Computed values

Compound & Space group & System & Theory & Calculated band gap [eV] & expt. \\
\hline
HfTi$_{2}$N$_{3}$ & P$\bar{3}$m1, no. 164 & (10$\bar{1}$0) slab, t$_{film}$ = 10.6 Å & BLYP & 0.00 & - \\
ZnCdS2 & P-4m2 & - & B3LYP & 3.02 & - \\
In$_{2}$AlSb$_{3}$ & I$\bar{4}$m2, no. 119 & (100) slab, t$_{film}$ = 9.2 Å & HSE06@PBE & 1.32 & - \\
Pb$_{6}$S$_{5}$Se & P$\bar{3}$m1, no. 164 & (10$\bar{1}$0) slab, t$_{film}$ = 7.3 Å & HSE06 & 1.50 & - \\
monoclinic ZrO2 & P21/c & (001) surface, 8.0 Å film & HSE06@PBE & 5.84 & bulk ZrO2 (monoclinic, P21/c): band gap = 5.83 eV (direct) \\
Cu3TaSe2S2 & Cmm2 & - & PBE & 1.70 & - \\
wurtzite InAs & - & (10$\bar{1}$0) slab, t$_{film}$ = 14.9 Å & HSE03 & 0.92 & InAs (wurtzite, P63mc): band gap = 0.48 eV (nanostructure, 10 K, polarized photocurrent spectroscopy) \\
CdI2-type HfSe$_{2}$ & - & 2D form, thickness 1 layer & PBE+D3(BJ) & 0.52 & bulk HfSe2 (P-3m1): band gap = 1.13 eV \\
ordered GaP$_{0.4}$As$_{0.6}$ & R3m, no. 160 & - & PBEsol & 0.82 & GaP0.4As0.6 (alloy, F-43m): band gap = 1.91 eV (300 K) \\
Ru$_{2}$Co$_{4}$PtGe$_{2}$Si$_{2}$ & P3m1, no. 156 & - & optB86b-vdW & 0.00 & - \\
ScInAlN3 & P3m1 & (11-20) surface, 7.8 Å film & PBEsol & 0.30 & - \\
HfSSe & C2/m, no. 12 & - & LDA & 0.27 & - \\
Na$_{2}$Cd$_{3}$Se$_{4}$ & P$\bar{4}$3m, no. 215 & - & HSE06@PBE & 1.75 & - \\
BaSrTi$_{2}$O$_{6}$ & I4mm, no. 107 & - & B3LYP & 3.61 & Ba0.5Sr0.5TiO3 (alloy, Pm-3m): optical gap = 3.2 eV (film, spin-coated at 8000 rpm on Si, annealed at 850 C, Tauc plot from reflectance) \\
Li$_{3}$AsO$_{4}$ & Pmn2$_{1}$, no. 31 & - & PBEsol & 4.24 & - \\
MgZn$_{2}$O$_{3}$ & P3m1, no. 156 & (11$\bar{2}$0) slab, t$_{film}$ = 8.0 Å & PBE & 1.76 & MgZn2O3 (alloy, P63mc): band gap = 3.99 eV (film, optical transmission) \\
SnSSe & Imma & (110) surface, 8.0 Å film & PBEsol & 0.68 & SnSSe (alloy, P-3m1): band gap = 1.59 eV (nanostructure, diffuse reflectance) \\
HfPt$_{3}$S$_{3}$Se$_{5}$ & Pm, no. 6 & 2D form, thickness 1 layer & HSE06 & 1.43 & - \\
WMoSTe$_{3}$ & Cm, no. 8 & 2D form, thickness 1 layer & vdW-DF-cx & 1.09 & - \\
TaW$_{2}$Mo & C2/c, no. 15 & (001) slab, t$_{film}$ = 9.0 Å & r2SCAN+rVV10 & 0.00 & - \\
NaN3 & C2/m & (100) surface, 8.9 Å film & HSE06@PBE & 5.41 & - \\
cubic AlP & - & - & r²SCAN & 1.93 & band gap = 2.43 eV (zincblende, 300 K, indirect) \\
HfTi$_{2}$GeO$_{8}$ & C222, no. 21 & - & HSE06 & 4.04 & - \\
fluorite-type LuH$_{2}$ & - & (111) slab, t$_{film}$ = 14.5 Å & revPBE & 0.00 & bulk LuH2 (Fm-3m): band gap = 0 eV (a metal, no gap) \\